Simulation summary

When Ga7Te10 (R32) is measured, a = 14.323, c = 17.855 Å (diffraction). Ga₇Te₁₀ [No. 155] was studied in r2SCAN meta-GGA, where its lattice constant a equals 14.59 Å and its lattice constant c equals 18.03 Å.

In the lab, NiO (R-3m) shows a = 4.18 Å (NaCl type, rhombohedrally distorted). Within DFT (PBEsol), NiO [R-3m] is found to have a lattice constant a of 2.923 Å and a lattice constant c of 7.086 Å.

Cd₃Zn₂SeTe₄ [No. 44] was studied in HSE06 hybrid DFT, where its lattice constant a equals 4.445 Å, its lattice constant b equals 4.463 Å, its lattice constant c equals 31.66 Å, its density equals 5.591 g/cm³, its mean distance to the nearest neighbour equals 2.695 Å and its shortest distance between two atoms equals 2.557 Å.

Within r2SCAN meta-GGA, InAl₃As₃Sb [No. 5] is found to have a lattice constant a of 8.359 Å, a lattice constant b of 11.82 Å and a lattice constant c of 4.175 Å.

Within r2SCAN meta-GGA, a Cl dopant on a Te site in AgAlTe₂ [No. 122] (sublattice concentration 1/16) is found to have a lattice constant a of 6.378 Å, a lattice constant c of 12.15 Å, a mean distance from the doped site to its 4 nearest neighbours of 2.920 Å and a change in volume per atom of 0.470 %.

A Zn dopant on an In site (site 1 of 4) in In₄Ga₃As₃Sb₄ [No. 1] (sublattice concentration 1/8) was studied in r2SCAN meta-GGA, where its lattice constant a equals 4.297 Å, its lattice constant b equals 9.803 Å, its lattice constant c equals 10.66 Å, its mean distance from the doped site to its 4 nearest neighbours equals 2.562 Å and its change in volume per atom equals -1.915 %.

A Sn dopant on a B site in wurtzite BP (Sn doping level: 2.78%) was studied in r2SCAN meta-GGA, where its lattice constant a equals 3.221 Å, its lattice constant c equals 5.330 Å, its mean distance from the doped site to its 4 nearest neighbours equals 2.334 Å and its change in volume per atom equals 2.576 %.

Li substituting for Cu in CuAu-ordered CuInS2 [P-4m2] (1 in 8) was studied in r2SCAN meta-GGA, where its lattice constant a equals 3.940 Å, its lattice constant c equals 5.509 Å, its mean distance from the doped site to its 4 nearest neighbours equals 2.406 Å and its change in volume per atom equals 0.751 %.

Within r2SCAN meta-GGA, Th₂Pd₂In [No. 127] is found to have a lattice constant a of 7.895 Å and a lattice constant c of 3.858 Å.

A Te dopant on a vanadium site in mcbirneyite (Cu₃V₂O₈) (sublattice concentration 1/4) was studied in r2SCAN meta-GGA, where its lattice constant a equals 5.186 Å, its lattice constant b equals 5.441 Å, its lattice constant c equals 6.554 Å, its mean distance from the doped site to its 4 nearest neighbours equals 1.856 Å and its change in volume per atom equals 3.137 %.

MgB2GeO6 [R-3] was studied in HSE06 hybrid DFT, where its lattice constant a equals 4.568 Å and its lattice constant c equals 14.45 Å.

A Ga dopant on a Zn site (site 3 of 3) in CaZn₁₁ [No. 141] (sublattice concentration 1/22) was studied in r2SCAN meta-GGA, where its lattice constant a equals 10.52 Å, its lattice constant c equals 6.751 Å, its mean distance from the doped site to its 10 nearest neighbours equals 2.718 Å and its change in volume per atom equals 0.549 %.

Within r2SCAN meta-GGA, a Be dopant on a Ni site in Ni₂GeO₄ [No. 227] (sublattice concentration 1/8) is found to have a lattice constant a of 8.171 Å, a mean distance from the doped site to its 6 nearest neighbours of 1.978 Å and a change in volume per atom of -1.878 %.

Within r2SCAN+D3(BJ), TaPt2Se5Te [Cm] is found to have a lattice constant a of 13.53 Å, a lattice constant b of 3.643 Å, a lattice constant c of 8.513 Å, a density of 8.955 g/cm³, a mean distance to the nearest neighbour of 2.520 Å and a β of the conventional cell of 104.8 °.

Within r2SCAN meta-GGA, an In dopant on a Mg site in MgScZr₂C [No. 123] (sublattice concentration 1/8) is found to have a lattice constant a of 4.602 Å, a lattice constant c of 4.566 Å, a mean distance from the doped site to its 12 nearest neighbours of 3.238 Å and a change in volume per atom of -0.376 %.

A Li dopant on an Al site (next to 1 C and 3 N) in Al₈C₃N₄ [No. 166] (sublattice concentration 1/24) was studied in r2SCAN meta-GGA, where its lattice constant a equals 3.208 Å, its lattice constant c equals 55.82 Å, its mean distance from the doped site to its 4 nearest neighbours equals 2.101 Å and its change in volume per atom equals 0.432 %.

Cu substituting for Pd (12-fold site) in Pd5ZnSe [P4/mmm] (1 in 20) was studied in DFT (PBEsol), where its lattice constant a equals 3.935 Å, its lattice constant c equals 6.858 Å, its mean distance from the doped site to its 12 nearest neighbours equals 2.710 Å and its change in volume per atom equals -0.439 %.

In substituting for Sn in AuCu4Sn [F-43m] (1 in 4) was studied in r2SCAN meta-GGA, where its lattice constant a equals 6.969 Å, its mean distance from the doped site to its 16 nearest neighbours equals 2.910 Å and its change in volume per atom equals -0.220 %.

As substituting for P in Y2PTe [R-3m] (14.3% As) was studied in r2SCAN meta-GGA, where its lattice constant a equals 4.136 Å, its lattice constant c equals 21.14 Å, its mean distance from the doped site to its 6 nearest neighbours equals 2.869 Å and its change in volume per atom equals 0.567 %.

Co substituting for Rh in KRhTe2 [P-3m1] (1 in 9) was studied in r2SCAN meta-GGA, where its lattice constant a equals 4.083 Å, its lattice constant c equals 7.776 Å, its mean distance from the doped site to its 6 nearest neighbours equals 2.635 Å and its change in volume per atom equals -0.671 %.

Within HSE06 hybrid DFT, Cs₄RhO₄ [No. 87] (remark: not the ground state) is found to have a lattice constant a of 8.779 Å, a lattice constant c of 5.911 Å, a density of 5.093 g/cm³, a mean distance to the nearest neighbour of 2.306 Å and a shortest distance between two atoms of 1.903 Å.

Within r2SCAN meta-GGA, Rh₂PtIn [No. 139] is found to have a lattice constant a of 4.031 Å and a lattice constant c of 7.622 Å.

Within HSE06 hybrid DFT, N substituting for O (next to 1 Cd and 5 Mg) in Mg3CdO4 [Cmmm] (1 in 16) is found to have a lattice constant a of 6.191 Å, a lattice constant b of 8.726 Å, a lattice constant c of 3.075 Å, a mean distance from the doped site to its 6 nearest neighbours of 2.197 Å and a change in volume per atom of 0.594 %.

A Cu dopant on a Ni site (site 2 of 2) in TiCoNi₆ [No. 123] (sublattice concentration 1/24) was studied in r2SCAN meta-GGA, where its lattice constant a equals 5.010 Å, its lattice constant c equals 3.535 Å, its mean distance from the doped site to its 12 nearest neighbours equals 2.516 Å and its change in volume per atom equals 0.317 %.

Within r2SCAN meta-GGA, a C dopant on a B site in Fe₅B₂Si [No. 140] (sublattice concentration 1/8) is found to have a lattice constant a of 5.533 Å, a lattice constant c of 10.28 Å, a mean distance from the doped site to its 9 nearest neighbours of 2.123 Å and a change in volume per atom of -0.124 %.

A Bi dopant on a W site (site 1 of 3) in WSe₂ [No. 187] (sublattice concentration 1/12) was studied in r2SCAN+rVV10, where its lattice constant a equals 3.368 Å, its lattice constant c equals 26.29 Å, its mean distance from the doped site to its 6 nearest neighbours equals 2.798 Å and its change in volume per atom equals 3.151 %.

Within r2SCAN meta-GGA, In₇GaAs₄Sb₄ [No. 6] is found to have a lattice constant a of 7.708 Å, a lattice constant b of 4.434 Å and a lattice constant c of 14.75 Å.

PtNiSn₂ [No. 99] was studied in r2SCAN meta-GGA, where its lattice constant a equals 3.695 Å, its lattice constant c equals 5.338 Å, its density equals 11.19 g/cm³, its mean distance to the nearest neighbour equals 2.635 Å and its mean distance from Pt to its 10 nearest neighbours equals 2.909 Å.

A Ge dopant on a Mn site in CuMn₄GaSe₈ [No. 119] (sublattice concentration 1/8) was studied in DFT (PBEsol), where its lattice constant a equals 7.364 Å, its lattice constant c equals 10.40 Å, its mean distance from the doped site to its 6 nearest neighbours equals 2.620 Å and its change in volume per atom equals 1.191 %.

Within r2SCAN+D3(BJ), SnTiNb₂S₈ [No. 5] is found to have a lattice constant a of 11.46 Å, a lattice constant b of 7.121 Å, a lattice constant c of 6.084 Å, a density of 4.072 g/cm³, a β of the conventional cell of 90.13 ° and a mean spacing of the layers of 5.731 Å.

A Li dopant on a K site in KAcCl₄ [No. 123] (sublattice concentration 1/4) was studied in r2SCAN meta-GGA, where its lattice constant a equals 4.987 Å, its lattice constant c equals 7.274 Å, its mean distance from the doped site to its 8 nearest neighbours equals 3.226 Å and its change in volume per atom equals -1.825 %.

Zn substituting for Pd (next to 12 Cu) in Pd3Cu7 [P-1] (1 in 9) was studied in r2SCAN meta-GGA, where its lattice constant a equals 3.725 Å, its lattice constant b equals 5.184 Å, its lattice constant c equals 6.923 Å, its mean distance from the doped site to its 12 nearest neighbours equals 2.577 Å and its change in volume per atom equals -0.524 %.